DFT results

mBJ gives MgScAlO4 in #160 (in the CdScAlO4 lattice) a computed Eg of 4.1 eV. DFT (LDA) predicts that Si3C2Ge in #8 (remark: doubtful: it includes the strain energy of another functional's geometry) has a ΔHf of 0.2 eV/atom. DFT-PBEsol gives A-type Gd2O3 an atomic volume of 14 Å³ per atom. Measurements on Gd2O3 (Ia-3) find a volume of 15.80 Å³/atom (293 K, diffraction). SevenNet-l3i5 (machine-learned potential) gives KLaNb2O6 in #123 (remark: without LO-TO splitting) an ω_max(Γ) of 629 1/cm. DFT (LDA) gives CdZnO2 in #160 (pressurized to 8 GPa) a lowest zone-center optical phonon frequency (negative if imaginary) of 39.43 1/cm. DFT-PBE gives CoAl2 in #139 a DOS near EF (about ±0.4 eV) of 0.578 states/eV per atom. DFT-PBE gives Sn3GeSi2N8 in Pm (+1% biaxial strain in the (001) plane) an electron band mass of 0.22 m0. PET-OMat-S (machine-learned potential) predicts that FeCoB2 in #38 has a VRH shear modulus G of 144.6 GPa and a VRH-averaged elastic modulus E of 370.3 GPa. PW91 gives a sheet of MoSe2 an EA of 3.8 eV. DFT-r2SCAN predicts that ZrRu2Nb2N5 in #44 (pressurized to 15 GPa) has a DOS near EF (about ±0.2 eV) of 0.424 states/eV per atom. rVV10 predicts that TeMoO6 in P21/m has an atomic volume of 13 Å³ per atom. DFT-PBEsol predicts that WSiC2 in #156 ((0001) biaxial strain, ε = +1.5%) has a DOS near EF (about ±0.4 eV) of 0.339 states/eV per atom, a strain-induced change in total energy of 6.959 meV per atom and an average in-plane stress (tensile positive) of 6.228 GPa. vdW-DF-cx predicts that FeIr3 in #221 (remark: not the ground state) has a DOS near EF (about ±0.2 eV) of 1.413 states/eV per atom, a spin polarization P close to the Fermi level of 28.47 % and a largest local magnetic moment (spin contribution) of 2.442 μ_B. DFT-r2SCAN predicts that tetragonal BaTiO3 in P4mm (-1% uniaxial strain along [100]) (remark: doubtful) has an orientationally averaged effective hole mass (harmonic average) of 1.235 m0. DFT-PBE gives Pt4SiGe3 in #6 ((001) biaxial strain, ε = -3.6%) a lattice parameter along the a axis of 5.338 angstrom, a b lattice parameter of 3.639 angstrom, a c-axis length of 7.520 angstrom, a ρ_calc of 11.76 g/cm³, a nearest-neighbor distance averaged over all atoms of 2.454 angstrom and a shortest Si–neighbor distance in the first coordination shell of 2.379 angstrom. DFT-PBE predicts that HfMn6Ge6 in #191 (remark: doubtful: it includes the strain energy of another functional's geometry) has a ΔHf of -0.3 eV/atom. DFT-PBEsol gives Ti3Co3Ge2Si in #174 ((0001) biaxial strain, ε = +2%) a lattice parameter along the a axis of 6.155 angstrom, a c-axis length of 3.646 angstrom, a ρ_calc of 6.854 g/cm³, a nearest-neighbor distance averaged over all atoms of 2.416 angstrom, a shortest Si–neighbor distance in the first coordination shell of 2.322 angstrom and a longest Si bond length in the first coordination shell of 2.558 angstrom. PET-OMAD-S (machine-learned potential) gives ZnGeN2 in #160 ((0001) biaxial strain, ε = -1.6%) (remark: without LO-TO splitting) an ω_max(Γ) of 776 1/cm. Experiment gives unstrained ZnGeN2 (Pna21) a highest zone-centre phonon of 785.9 cm⁻¹ (single crystal, polarized micro-Raman). DFT-PBEsol predicts that CsLa2CAs in #99 has a ΔHf of -0.2 eV/atom. DFT-PBE gives a sheet of Ge2SSe (remark: without LO-TO splitting) an ω_max(Γ) of 300 1/cm. PET-OMat-S (machine-learned potential) predicts that La4NiOS6 in P63mc (remark: without LO-TO splitting) has an ω_max(Γ) of 362 1/cm. DFT (LDA) gives GaSb (remark: without LO-TO splitting) an ω_max(Γ) of 231 1/cm. As measured, it has a highest zone-centre phonon of 226 cm⁻¹ (by Raman scattering, on a bulk sample). DFT (LDA) predicts that Rb4Cl3Br in #47 has an atomic volume of 28 Å³ per atom. DFT-PBE gives HfPtSi in F-43m (+1% biaxial strain in the (110) plane) a ρ_calc of 11.64 g/cm³, a nearest-neighbor distance averaged over all atoms of 2.637 angstrom, a shortest Hf–neighbor distance in the first coordination shell of 2.645 angstrom, a longest Hf bond length in the first coordination shell of 2.655 angstrom and a relative change in the (110) interplanar spacing of -0.873 %. DFT (LDA) gives PbSiSb2 in #160 an atomic volume of 33 Å³ per atom. revTPSS predicts that Fe2CoZn in #123 (in the Fe2CoAl lattice) has a magnetization M of 1.7 Bohr magnetons per atom. HSE03 predicts that CsLiCoF4 in P4/mmm (at 4.5 GPa) has a computed Eg of 0.0 eV. DFT-PBEsol predicts that shandite Co3Sn2S2 ((11-20) biaxial strain, ε = -3%) has an atomic volume of 15 Å³ per atom. Experiment gives unstrained Co3Sn2S2 (R-3m) a volume of 15.54 Å³/atom (diffraction). rigid-ion Morse (force field) gives BaCaTi2O6 in #225 ((111) biaxial strain, ε = -0.75%) a strain-induced change in total energy of 1.651 meV per atom and an average in-plane stress (tensile positive) of -2.940 GPa. DFT-r2SCAN predicts that an ultrathin sheet of HfSSe (+0.8% uniaxial strain along the shortest lattice vector) (remark: doubtful) has an E_vac − E_VBM of 6.0 eV. DFT-PBE predicts that CdF2 in P42/mnm has an electron band mass of 0.42 m0. Experimentally, CdF2 (Fm-3m) has an electron mass of 0.4 m_e. rev-vdW-DF2 gives Ge3Ta5C5Sn3 in #156 (pressurized to 4 GPa) a dilatation ΔV/V of -3.523 %.